DFT results

compound, symmetry, case, theory, remark, result, measured
ReO3-type F3Sc, -, -, HSEsol, -, elastic constant C33 269 GPa; elastic constant C44 19.2 GPa; elastic constant C66 19.2 GPa, -
chalcopyrite P2SnZn, "I-42d, no. 122", -, DFT-PBE, -, electronic permittivity 12.5, "electronic permittivity = 8.08 (chalcopyrite, 300 K)"
α-Bi2O3, P21/c, -, r2SCAN+rVV10, -, calculated band gap 2.64 eV, band gap = 2.8 eV (approximate)
skutterudite LaOs4Sb12, -, -, r2SCAN+D3, -, net magnetic moment 0.00 μB/atom, -
ClK, -, -, HSEsol, without LO-TO splitting, highest zone-center phonon frequency 141 cm-1, highest zone-centre phonon = 145.4 cm⁻¹
CdI2-type GeI2, -, -, DFT (LDA), -, volume 33.0 Å³/atom, GeI2 (P-6m2): volume = 32.94 Å³/atom (diffraction)
Cs2PdSe8, I41/acd, on the r2SCAN+rVV10 structure, LAK, -, calculated least direct gap 1.53 eV, -
BrLaO, "P4/nmm, no. 129", -, DFT (LDA), -, lattice constant a 4.083 Å; lattice constant c 7.190 Å, a = 4.159 Å (PbFCl type)
Ba2BiInSe5, "Cmc21, no. 36", -, DFT (LDA), -, volume 28.6 Å³/atom, "volume = 30.29 Å³/atom (293 K, diffraction)"
B1 BrK, -, -, revPBE, -, TO phonon at Γ 84.0 cm⁻¹, zone-centre TO phonon = 116 cm⁻¹ (single crystal)
orthorhombic ZnSb, Pbca, on the r2SCAN structure, B3LYP, -, calculated least direct gap 1.12 eV, -
SSiZr, "P4/nmm, no. 129", -, r2SCAN+rVV10, without LO-TO splitting, highest zone-center phonon frequency 348 cm-1, "highest zone-centre phonon = 347 cm⁻¹ (tetragonal PbFCl-type, single crystal, 300 K, Raman spectroscopy)"
K3NaSe8Sn3, "P4/nbm, no. 125", -, DFT-r2SCAN, -, volume 31.1 Å³/atom, -
CuGeLa3Se7, "P63, no. 173", -, DFT (LDA), -, volume 24.1 Å³/atom, volume = 25.46 Å³/atom (diffraction)
perovskite F3KMg, -, -, HSEsol, -, bulk modulus 78 GPa, "bulk modulus = 75 GPa (cubic perovskite, adiabatic)"
CsCl-type LuPd, -, -, revPBE+D3, -, lattice constant a 3.385 Å, a = 3.415 Å (CsCl type)